Simulation summary

DFT (LDA) predicts that orthorhombic KNaO in Cmce, orthorhombic (remark: doubtful) has a hole mass (harmonic mean over directions) of 3.043 m_e. DFT-PBEsol predicts that Ba2SnO4 in Fddd (remark: without LO-TO splitting) has a highest zone-center phonon frequency of 643 cm⁻¹. DFT (r2SCAN) predicts that tetragonal Cs$_2$SrF$_4$ in I4/mmm, tetragonal has a volume of 23.9 Å³ per atom. MACE-MPA-0 (machine-learned potential) gives PbGe5 in Cm a volume of 26.1 Å³ per atom. vdW-DF3-opt1 gives tetragonal Hf$_2$MoAg in P4/mmm, tetragonal a volume of 18.5 Å³ per atom. hybrid DFT (HSE06) gives tetragonal CdInAlTe$_4$ in I$\bar{4}$, tetragonal a lowest optical phonon at the zone centre (negative if imaginary) of 50.08 cm⁻¹. hybrid DFT (HSE06) predicts that orthorhombic Be$_2$Cd$_2$SeTe$_3$ in Amm2, orthorhombic has a volume of 26.8 Å³ per atom. DFT-PBEsol gives rhombohedral NiPt in R$\bar{3}$m, rhombohedral a net magnetic moment of 0.48 μB per atom. Experimentally, Ni0.5Pt0.5 (alloy, Fm-3m) has a saturation moment per atom of 0.22 μB (average moment per atom). B1WC predicts that Ca2MgSbAs in Cmc21 has a calculated smallest direct gap of 1.699 eV. DFT (r2SCAN) gives tetragonal TiNbAl$_6$ in P4/mmm, tetragonal a density of states within about 0.2 eV of the Fermi level of 0.269 states/eV per atom. DFT-PBEsol gives tetragonal Ga$_4$SnSb$_2$Se in I$\bar{4}$2m, tetragonal a shear modulus (Hill average) of 27.74 GPa, a Young's modulus (Hill average) of 70.04 GPa, an elastic constant C11 of 74.90 GPa, an elastic constant C12 of 37.61 GPa, an elastic constant C13 of 35.86 GPa and an elastic constant C33 of 74.12 GPa. DFT-PBEsol predicts that tetragonal TaTiSi in I4/mmm, tetragonal (remark: without LO-TO splitting) has a highest zone-center phonon frequency of 413 cm⁻¹. PET-OMat-S (machine-learned potential) gives triclinic CsSnTe$_2$S in P1, triclinic a shear modulus (Hill average) of 4.16 GPa, a Young's modulus (Hill average) of 10.99 GPa, a highest zone-centre vibration of the computed cell of 306.1 cm⁻¹, a Poisson's ratio (Hill average) of 0.320, a longitudinal speed of sound in a polycrystal of 1.902 km/s and a transverse speed of sound in a polycrystal of 0.978 km/s. DFT (r2SCAN) predicts that monoclinic MgC$_2$ in C2/m, monoclinic has a volume of 12.1 Å³ per atom. AM05 predicts that orthorhombic Sc$_3$Bi$_2$Se in Immm, orthorhombic has a formation energy of -1.00 eV per atom. DFT-PBEsol predicts that Ag2MnSiS3Se in Cm (remark: doubtful) has a mean electron effective mass of 1.59 electron masses.